At the HSE06 level, tricalcium tungstate (P21/c, #14) shows a calculated band gap of 4.70 eV. Experiment gives Ca3WO6 (P21/c) a band gap of 3.6 eV (powder, diffuse reflectance). At the B3LYP level, GaAlN2 (R3m) (+2% biaxial strain in the (0001) plane) shows a calculated band gap of 4.25 eV. At the evGW0@r2SCAN level, Cs5AgBr4 (I4/mmm, #139) shows a calculated band gap of 3.82 eV. According to LDA, Al3InSnO8 (Cm, #8) has a calculated band gap of 2.89 eV. According to PBEsol, GaAl3N4 (I-42m) has a calculated band gap of 3.27 eV. When GaAl3N4 (alloy, P63mc) is measured, the band gap is 5.2 eV (film, doped, 295 K, photoluminescence). At the DD-RSH-CAM level, Mg2SiO4 (Fd-3m) (+3% uniaxial strain along [111], other dimensions held) shows a calculated band gap of 8.71 eV. In experiments on unstrained Mg2SiO4 (forsterite, Pnma), the band gap is 8.7 eV (300 K, normal-incidence specular reflectance). At the HSE06 level, Mo2RuIr5Al4 (I4/mmm, #139) (+0.8% strain applied along the [100] axis) shows a calculated band gap of 0.00 eV. According to HSE12s, Ti3Te (Pm-3n, #223) has a calculated band gap of 0.00 eV.